| Formula | Space group | System | Method | Remark | Result | expt. |
|---|---|---|---|---|---|---|
| In₃GaP₄ | Amm2 | Se on the P site (next to 2 Ga and 2 In), +2.25% biaxial strain in the (001) plane, 1/16 doping | DFT-PBEsol | - | a 4.170 Å; cell parameter along the b axis 8.345 Å; c 11.39 Å; avg. dopant–NN distance (4 neighbors) 2.686 Å; relative variation of the volume per atom 1.129 % | - |
| Co | Fm-3m | Ge substituting for Co, 1 in 27 | DFT-PBE | - | density of states within about 0.4 eV of the Fermi energy 1.144 states/eV per atom; spin polarization near the Fermi level -63.98 %; total spin moment ms of the cell 41.12 μB; highest spin moment of any atom 1.665 μB | - |
| wurtzite GaAs(11-20) | - | 4.0 Å thick | HSE06@PBE | - | ionization potential 5.88 eV | GaAs (F-43m): ionisation energy 5.5 eV (photoemission threshold) |
| BiSb₅Se₃Te₆ | Cm | nanosheet, 1L nanosheet | PBE+D3(BJ) | - | ionization potential 4.97 eV | - |
| MoN(11-20) | P6₃/mmc | 7.1 Å thick | PET-OMat-S (machine-learned potential) | - | surface energy γ 2.08 J m-2 | - |
| cubic NbC(001) | - | 4.4 Å thick | PET-MAD-S 1.6 (machine-learned potential) | - | surface energy γ 1.74 J m-2 | NbC (Fm-3m): mean surface energy 2.35 J/m² |
| AlFeP₂S₆ | - | nanosheet | DFT-PBEsol | - | ⟨dNN⟩ 2.143 Å; z_max − z_min of the atomic positions 3.015 Å; a 5.860 Å; average bond length from Fe to its 6 closest atoms 2.455 Å; average bond length from Al to its 6 closest atoms 2.424 Å | - |
| PtCuAl₄ | R-3m | neutral C interstitial defect, periodic cell with 24 atoms | DFT-PBEsol | - | density of states within about 0.4 eV of the Fermi energy 0.316 states/eV per atom | - |
| Ta₃Cl₈ | - | nanosheet | DFT-PBEsol | - | formation enthalpy -1.28 eV per atom | - |
| HfSnO₄(100) | P2₁/m | 11.3 Å thick | PET-OMat-S+D3(BJ) (machine-learned potential) | - | surface energy γ 1.55 J m-2 | - |
| MgCdZnTe₃(11-20) | P3m1 | 6.8 Å thick | PBEsol+D3 | - | ionization potential 5.45 eV | - |
| ZrGeO₄ | I-4m2 | - | MACE-MPA-0+D3(BJ) (machine-learned potential) | - | atomic volume 12.8 A^3/atom | ZrGeO4 (I41/a): volume 10.41 Å³/atom (diffraction) |
| thortveitite (Sc₂Si₂O₇) | - | - | rigid-ion Morse (force field) | - | atomic volume 11.7 A^3/atom | volume 11.47 Å³/atom (diffraction) |
| ScAgGe(10-10) | P-62m | 3.9 Å thick | DFT-PBEsol | - | ⟨dNN⟩ 2.662 Å; film thickness (nucleus to nucleus) 2.948 Å; separation of the closest pair of atoms 2.576 Å | - |
| FeCoNi | I4mm | Mn substituting for Co, 1 in 9 | DFT-PBEsol | - | density of states within about 0.4 eV of the Fermi energy 1.090 states/eV per atom; spin polarization near the Fermi level -41.50 %; total spin moment ms of the cell 44.78 μB; highest spin moment of any atom 2.808 μB | - |
| La2AuAgAl6 | P4mm | - | DFT-r2SCAN | - | density of states within about 0.4 eV of the Fermi energy 0.257 states/eV per atom | - |
| Ru₅Cu₂Al₇ | P4/mmm | Ge on the Al site (site 2 of 4), dopant: Ge, 14.3% | DFT-PBEsol | - | a 3.034 Å; c 20.05 Å; avg. dopant–NN distance (14 neighbors) 2.739 Å; relative variation of the volume per atom 0.574 % | - |
| löllingite (FeAs₂) | - | - | SCAN | - | calculated minimum vertical band gap 0.760 eV | - |
| In₂Ga₂AlAs₅ | Cm | Hg on the In site (site 1 of 2), on 1 of 6 sublattice sites | PET-MAD-S 1.6 (machine-learned potential) | - | substitutional energy 1.28 eV | - |
| NaAgClBr(11-20) | R3m | 8.1 Å thick | DFT (LDA) | - | ionization potential 5.74 eV | - |
| Al₃GaSb₄ | P3m1 | - | DFT (LDA) | doubtful: it includes the strain energy of another functional's geometry | mixing enthalpy with respect to P63mc AlSb and P63mc GaSb 1.445 meV/atom | - |
| PtSiS(001) | P2₁3 | 11.7 Å thick | HSE06@PBE | - | CBM depth below vacuum 4.88 eV | - |
| Ga₅AsSb₄(100) | I-4 | 19.0 Å thick | DFT-PBEsol | - | surface energy γ 0.73 J m-2 | - |
| Sn3GeTe3SSe4 | - | sheet | DFT-PBEsol | doubtful | density of states within about 0.4 eV of the Fermi energy 0.365 states/eV per atom | - |
| 3R-MoS₂ | - | nanosheet, 3-layer-thick film | HSE06@PBE | - | calculated minimum vertical band gap 2.272 eV | - |
| SnPtS₂Se₂ | P2/m | nanosheet, 2-layer-thick film | rev-vdW-DF2 | doubtful | hole effective mass (harmonic mean over directions) 0.743 m0 | - |
| NbW₂MoSe₈ | P-6m2 | - | rev-vdW-DF2 | - | density of states within about 0.4 eV of the Fermi energy 0.251 states/eV per atom | - |
| TiTaRu₄Al₂(11-20) | R-3m | 6.4 Å thick | DFT-PBEsol | - | surface energy γ 2.78 J m-2 | - |
| ScAlSb₂(11-20) | R3m | 6.7 Å thick | SCAN | doubtful: the cell's symmetry or starting geometry may have kept it from a lower structure | calculated minimum vertical band gap 0.534 eV | - |
| CdPbSeTe(11-20) | P3m1 | 4.6 Å thick | optB88-vdW | - | CBM depth below vacuum 3.44 eV | - |
| Ru₃Pt(111) | Pm-3m | 6.6 Å thick | DFT-PBE | doubtful: it includes the strain energy of another functional's geometry | surface energy γ 2.19 J m-2 | - |
| CdSb-type ZnSb | - | - | LAK | doubtful: it includes the strain energy of another functional's geometry | formation enthalpy -0.08 eV per atom | formation enthalpy -4.552 kcal/mol (298 K) |